RhV (Pm-3m); DFT (PBEsol) (remark: without LO-TO splitting); highest phonon wavenumber at q = 0 (without LO–TO splitting) 162 cm⁻¹
MnTe (manganese telluride) (Cmc21), +1.6% strain applied along the [100] axis; DFT (PBEsol); average volume per atom 29.1 A^3/atom [experiment: unstrained MnTe (P63/mmc): volume 25.25 Å³/atom (diffraction)]
CdPb4S5 (R-3m); PET-OMAD-S (machine-learned potential); bulk elastic modulus 58 GPa
Cd6SeTe5 (P-4m2); r2SCAN meta-GGA; enthalpy of formation -0.59 eV per atom
Mn9CoPt2 (P-3m1); PBEsol+DMFT (remark: not the ground state); largest long-lived d-shell local moment in the paramagnetic state 1.454 μ_B; largest instantaneous d-shell magnetic moment 2.468 μ_B; quasi-particle mass in units of the bare band mass 2.430
Ni2Al (I4/mcm), at 8 GPa; r2SCAN-L; average volume per atom 11.5 A^3/atom
Zn2Mg2Sr (C2/m); DFT-LDA; enthalpy of formation -0.14 eV per atom
NaGaO2 (sodium gallate) (R-3m), biaxially strained by +2% in the (0001) plane; DFT (PBEsol) (remark: without LO-TO splitting); highest phonon wavenumber at q = 0 (without LO–TO splitting) 533 cm⁻¹
Nb2Hf (Cmcm), constrained to the TiNb2 lattice; DFT (PBEsol); density of states within about 0.2 eV of the Fermi energy 1.205 states/eV per atom
Sn2CaSb (P4/mmm); r2SCAN+D3(BJ); density of states within about 0.2 eV of the Fermi energy 0.475 states/eV per atom
AlGaTeS (P3m1), biaxially strained by -2.4% in the (0001) plane; rev-vdW-DF2; E_strained − E_unstrained 9.869 meV/atom; ⟨σ_∥⟩ (tension positive) -2.590 GPa
RbNaTeBr6 (P312); PBEsol+D4; average volume per atom 36.2 A^3/atom
LiY2AuO2Te2 (P-4m2); DFT (PBEsol); elastic constant C33 99.80 GPa; elastic constant C44 28.30 GPa; Poisson's ratio (Voigt–Reuss–Hill average) 0.293; speed of sound (longitudinal, polycrystalline) 4.107 km/s; transverse sound velocity v_t of the polycrystalline aggregate 2.220 km/s; elastic-constant Debye temperature T_D 275.7 K
InAl2GaAsBi3 (Pm), P = 2 GPa; r2SCAN meta-GGA; average volume per atom 29.9 A^3/atom
InGa4PAs4 (R3m), +1.5% biaxial strain in the (0001) plane, other dimensions held; GFN1-xTB (tight binding); E_strained − E_unstrained 4.542 meV/atom; ⟨σ_∥⟩ (tension positive) 1.952 GPa
Ir2Au (I4/mmm); HSE06 hybrid DFT (remark: without LO-TO splitting); highest phonon wavenumber at q = 0 (without LO–TO splitting) 204 cm⁻¹
NiCo2Ge3 (C2/m); DFT (PBEsol); enthalpy of formation -0.13 eV per atom
ordered In0.5Ga0.5Sb (R3m); PET-OMAD-S (machine-learned potential); lattice thermal conductivity at 300 K, averaged over x, y and z 7.652 W m-1 K-1; basal-plane (⊥ c) lattice thermal conductivity at T = 300 K 8.441 W m-1 K-1; isotopically pure lattice thermal conductivity κ_pure at 300 K, averaged over x, y and z 7.708 W m-1 K-1 [experiment: In0.5Ga0.5Sb (alloy, F-43m): thermal conductivity 0.053 W/(cm K) (polycrystal, 300 K)]
Al5Zn3Sr2 (P-4m2); GAM (remark: doubtful); density of states within about 0.2 eV of the Fermi energy 0.433 states/eV per atom
InGaNAs (Pmn21), biaxially strained by -2% in the (001) plane; DFT (PBEsol); average volume per atom 18.3 A^3/atom
Be2BaSb2 (I4/mmm); SCAN (remark: doubtful: it includes the strain energy of another functional's geometry); enthalpy of formation -0.39 eV per atom
ZrHf3C2N2 (P4mm); WC; enthalpy of formation -1.52 eV per atom
BiLi2NaBr6 (R3); AM05; enthalpy of formation -1.26 eV per atom
B3NP2 (Imm2), +3.6% uniaxial strain along [001]; r2SCAN meta-GGA; frequency of the lowest Γ-point optical mode (negative values denote imaginary frequencies) 308.2 cm⁻¹; lattice thermal conductivity at 300 K, averaged over x, y and z 80.58 W m-1 K-1; isotopically pure lattice thermal conductivity κ_pure at 300 K, averaged over x, y and z 84.38 W m-1 K-1